DFT results

| Compound | Space group | System | Method | Remark | Result | measured |
|---|---|---|---|---|---|---|
| Cs2BeMoO4 | I-4 | - | DFT-r2SCAN | the magnetic order is undecided | largest site-resolved magnetic moment 0.92 Bohr magnetons; μ_0M_s 0.17 T; energy of the lowest non-ferromagnetic order relative to the ferromagnetic state 0.3 meV per magnetic atom | - |
| K3LuF6 | P21/c | - | r2SCAN0 | - | atomic volume 18.0 A^3/atom | - |
| Cu3FeGaRh3O9 | P3m1 | - | r2SCAN+U+rVV10 | - | heat of formation -1.16 eV/atom | - |
| MgBeTe₂ | #33 | - | DFT-r2SCAN | - | heat of formation -0.73 eV/atom | - |
| Sc₅MgSi | #12 | - | DFT-r2SCAN | - | largest site-resolved magnetic moment 0.51 Bohr magnetons; μ_0M_s 0.11 T; absolute spin polarisation at the Fermi level 1 % | - |
| PrFeO₃ | #62 | - | r2SCAN+U | - | ρ 6.72 g/cm^3; decomposition energy (negative if stable) -46 meV/atom | density 6.82 g/cm³ (single crystal, X-ray density, X-ray diffraction) |
| MoCrNi₆ | #123 | - | DFT-r2SCAN | - | largest site-resolved magnetic moment 2.54 Bohr magnetons; μ_0M_s 0.00 T; absolute spin polarisation at the Fermi level 0.00 %; energy of the lowest non-ferromagnetic order relative to the ferromagnetic state -6 meV per magnetic atom | - |
| TlGaTe2 | P21/c | no spin | r2SCAN+rVV10 | - | atomic volume 31.8 A^3/atom | TlGaTe2 (I4/mcm): volume 30.48 Å³/atom (diffraction) |
| Hf₂NbO₆ | #14 | - | DFT-r2SCAN | - | computed E_g^dir 0.54 eV | - |
| Ni₃Ge₂ | #166 | (022̄1) surface, NSP calculation | DFT-r2SCAN | - | E_surf 1.49 J/m2 | - |
| CaY₂O₄ | #227 | - | r2SCANh | - | computed band gap E_g 5.66 eV | - |
| AgMg₂InTe₄ | #82 | - | r2SCAN+rVV10 | - | heat of formation -0.67 eV/atom | - |
| Sc₂VTe₄ | #8 | - | r2SCAN+rVV10 | - | atomic volume 27.4 A^3/atom | - |
| Sr₃ScAs₃ | #62 | - | DFT-r2SCAN | - | heat of formation -1.44 eV/atom | - |
| SnNbO₃F | #33 | (001) surface | DFT-r2SCAN | - | E_surf 0.54 J/m2 | - |
| Ba₂Ni₁₇ | #166 | - | DFT-r2SCAN | - | bulk modulus K 119 GPa | - |
| Fr₂BiCu₃F₁₁ | #6 | - | r2SCAN+U | - | atomic volume 16.9 A^3/atom | - |
| TaSbAs | #12 | - | DFT-r2SCAN | - | atomic volume 20.6 A^3/atom | - |
| LaYNi₂Te₅ | #5 | - | r2SCAN+rVV10 | - | heat of formation -1.02 eV/atom | - |
| Fr₅Sr₃PtBi₃ | #31 | (010) surface | r2SCAN+rVV10 | - | E_surf 0.25 J/m2 | - |
| Pd₈Si | #139 | - | r2SCAN+DMFT at 600 K with a fixed double counting | - | percentage of magnetic-ion-derived states at the poorer edge of the DMFT gap E_g, reported as 0 if E_g is zero or set by a wide band 0.00 % | - |
| Eu3Hf3Sb4 | R-3m | - | DFT-r2SCAN | the magnetic order is undecided | largest site-resolved magnetic moment 6.80 Bohr magnetons; μ_0M_s 0.33 T; absolute spin polarisation at the Fermi level 17 %; energy of the lowest non-ferromagnetic order relative to the ferromagnetic state -8 meV per magnetic atom | - |
| SrYCuFeO₅ | #129 | - | r2SCAN+U | - | heat of formation -2.47 eV/atom | - |
| TiB2 | I41/amd | - | DFT-r2SCAN | - | magnetic moment per atom 0.00 μB/atom | - |